DFT results

## InScY2N4 (P4/mmm, tetragonal)
LDA results
energy of formation: -1.78 eV per atom

## rock-salt ZrN (Fm-3m), +4.5% shear strain between [001] and [110]
GGA-PBEsol results
remark: doubtful
energy relative to the unstrained cell: 7.970 meV/atom

## Mg4STe3 (Pmn21, orthorhombic)
TPSS results
energy of formation: -1.06 eV per atom

## CrV3Zr4Ge4 (C2/m, monoclinic)
WC results
density of states within about 0.4 eV of the Fermi level: 0.557 states/eV per atom

## In2RaH6 (R3m, rhombohedral)
GGA-PBEsol results
mean electron mass: 0.49 electron masses

## Al3PAs2 (Imm2, orthorhombic)
HISS results
computed smallest direct gap: 2.583 eV

## EuCoGe3 (I4mm)
PBEsol+U+SOC results
computed band gap: 0.00 eV

## Ga2PtRuTi2 (P-6m2, hexagonal)
r²SCAN results
resistivity from phonons at 300 K (in the basal plane): 34.35 μΩ cm
resistivity from phonons at 300 K (along c): 28.81 μΩ cm
electron-phonon coupling constant λ: 0.575
electrons' mean free path at 300 K: 3.981 nm

## AlMoFe (P-3m1, trigonal)
MACE-MPA-0 (machine-learned potential) results
remark: not the ground state
energy of formation: -0.10 eV per atom

## Co2Si2Ge (P-3m1, trigonal)
HSE12 results
lowest optical phonon at the zone centre (negative if imaginary): 158.3 cm⁻¹

## TiW4Ta2 (R-3m, rhombohedral)
GGA-PBEsol results
volume: 16.1 Å³ per atom

## BaS3 (Cmcm), on the lattice of BaSe3
LDA results
computed band gap: 0.82 eV
experiment: BaS3 (P-421m): band gap 2.51 eV (nanostructure, diffuse reflectance)

## AuPtIrZr (Pmmm, orthorhombic)
GGA-PBEsol results
lowest optical phonon at the zone centre (negative if imaginary): 110.5 cm⁻¹

## Ba2LiAuAs2 (P-6m2)
GGA-PBEsol results
remark: without LO-TO splitting
top optical phonon: 350 cm⁻¹

## CN6O (Pnma, orthorhombic), under 8 GPa
LDA results
computed band gap: 3.15 eV

## Ca8N2Sb2TeSe (Amm2, orthorhombic)
GGA-PBEsol results
remark: doubtful
static permittivity: 22.9